Computed values

| Formula | Symmetry | Theory | Remark | Calculated band gap [eV] | experiment |
|---|---|---|---|---|---|
| CaNi2Sn | P63/mmc | r²SCAN | - | 0.00 | - |
| tetragonal ordered Rb₀.₅Na₀.₅TaO₃ | P4/mmm, No. 123 | DD-RSH-CAM with spin-orbit coupling | - | 4.51 | - |
| monoclinic Nd₂RhAg | P2₁/m, No. 11 | r²SCAN | 4f levels left out | 0.00 | - |
| triclinic Ca₄ZrN₄ | P1̄, No. 2 | DD-r²SCANH with spin-orbit coupling | - | 2.68 | - |
| scheelite praseodymium orthovanadate | - | r²SCAN | 4f levels left out | 3.42 | PrVO4 (I41/amd): band gap 3.06 eV (optical absorption) |
| triclinic Hf₁₅SiO₃₂ | P1, No. 1 | r²SCAN | - | 4.70 | - |
| monoclinic boron carbide | Cm, No. 8 | GW (G₀W₀@r²SCAN) | - | 4.04 | B4C (rhombohedral, R-3m): band gap 2.1 eV (298 K, listed as direct) |
| trigonal MgCd₂O₃ | P3̄m1, No. 164 | HSE | - | 2.09 | - |
| NiNb2O6 | P42/mnm | r²SCAN | - | 2.23 | NiNb2O6 (columbite-type orthorhombic, Pbcn): band gap 2.2 eV |
| rhombohedral Li₃CuF₆ | R3̄, No. 148 | HSE | - | 4.08 | - |
| orthorhombic calcium magnesium oxide | Pmmn, No. 59 | DD-r²SCANH | - | 7.60 | - |
| perovskite YRuO₃ | - | HSE | - | 1.77 | band gap 0.07 eV (temperature dependence of resistivity) |
| tetragonal NaGaTe₂ | I4/mcm, No. 140 | DD-r²SCANH with spin-orbit coupling | - | 1.04 | - |
| Sr3(SH)4S | C2 | r²SCAN+rVV10 | - | 3.90 | - |
| orthorhombic Ba₃Ti₂O₇ | Fmm2, No. 42 | DD-r²SCANH with spin-orbit coupling | - | 4.55 | - |
| orthorhombic CaTi₂SnO₆ | Amm2, No. 38 | r²SCANh | - | 2.70 | - |